Calculations on lithium niobate-type magnesium metagermanate with HSE06 yield a calculated direct band gap of 4.79 eV. When MgGeO3 (Pbca) is measured, the optical gap is 5.68 eV (polycrystal, 295 K, diffuse reflectance). Calculations on La2CuTaN4 in P4/mmm with HSE06 yield a calculated direct band gap of 0.66 eV and a calculated band gap including spin-orbit coupling of 0.56 eV. With HSE06, we obtain for Bi2Mn2Mg in P-3m1 a calculated direct band gap of 0.60 eV. With r2SCAN, we obtain for Th2As2O in P21/c a calculated direct band gap of 0.83 eV. With HSE06+D3, we obtain for Sr3Pb5TeBr14 in Cm a calculated direct band gap of 3.09 eV and a density of 6.11 g/cc. With HSE06, we obtain for Cu2MgGeSe4 in I-4 a calculated direct band gap of 1.30 eV. With HSE06, we obtain for PbCs2O3 in Cmcm a calculated direct band gap of 2.93 eV, a density of 6.36 g/cc and a ΔE vs. competing phases of -39 meV atom⁻¹. Calculations on SiO2 (silicon dioxide) in I-42d with r2SCAN yield a calculated direct band gap of 6.55 eV. In experiments on SiO2 (P42/mnm), the optical gap is 8.75 eV (single crystal, 290 K, optical absorption threshold).